DFT results

Within PET-OMat-S (machine-learned potential), VTaO4 (Cmmm, no. 65) is found to have an atomic volume of 11.5 A^3/atom.
Within r²SCAN, a ScTaO4(100) slab (I-4m2, no. 119) (5.9 Å film) is found to have an E_vac − E_CBM of 3.89 eV.
Within HSE06@PBE, the (11-20) surface of AgSbSeTe (P3m1) (8.5 Å film) is found to have a calculated band gap E_g of 1.40 eV.
Within GGA-PBEsol, Ba2AlTaO6 (Fm-3m, no. 225) is found to have a lattice constant a of 7.938 Å.
BiSi2TaO8 (I-4m2, no. 119) was studied in MACE-MPA-0 (machine-learned potential), where its lowest zone-centre optic mode frequency (negative when imaginary) equals 113.2 cm⁻¹.
a CaFCl(11-20) slab (P6_3/mmc, no. 194) (7.9 Å film) was studied in SevenNet-l3i5 (machine-learned potential), where its surface energy γ equals 0.45 J/m^2.
Within GGA-PBEsol, a SnSi4C3Ge2(11-20) slab (R3m, no. 160) (3.5 Å film) is found to have a calculated smallest direct gap of 0.664 eV.
Within HSE, a N_{O} center in hausmannite (Mn3O4) (1 in 16) (remark: not the ground state) is found to have a calculated largest energy gap near the Fermi level of 1.486 eV, a calculated HOMO-LUMO energy gap ΔE_HL of 1.486 eV, a net spin magnetic moment per cell of 51 μB and a maximum atom-resolved spin moment of 4.050 μB.
Within MACE-MPA-0 (machine-learned potential), chalcopyrite ZnGeP2 (I-42d, no. 122) is found to have a bulk modulus B of 75 GPa. As measured, it has a bulk modulus of 79 GPa (energy-dispersive x-ray diffraction in a diamond anvil cell).
Within DFT-LDA, TiNbAl6 (Cmmm) is found to have an atomic volume of 15.2 A^3/atom.
a rock-salt LiCl(001) slab (Fm-3m, no. 225) (15.4 Å film) was studied in LAK, where its E_vac − E_CBM equals 0.74 eV.
a WC-type TaN(11-20) slab (7.3 Å film) was studied in revPBE, where its DOS within ~0.2 eV of E_F equals 0.525 states/eV per atom.
A sheet of SnPbSe2 was studied in GGA-PBEsol, where its calculated band gap E_g equals 0.85 eV.
an InGa2P3(110) slab (Cmc2_1, no. 36) (7.8 Å film) was studied in GGA-PBE, where its surface energy γ equals 0.56 J/m^2.
Within rVV10, a Vac_{Te}^0 center (site 1 of 8) in ordered Hf0.5Ti0.5GeTe4 (Cm, no. 8) (36-atom cell) is found to have a mean radial displacement of the defect's first coordination shell (positive outward) of -0.488 Å and a largest displacement magnitude among host-lattice atoms of 1.661 Å.
CoNiSi2 (P2_1, no. 4) was studied in revPBE (remark: doubtful: it includes the strain energy of another functional's geometry), where its E_f equals -0.48 eV atom⁻¹.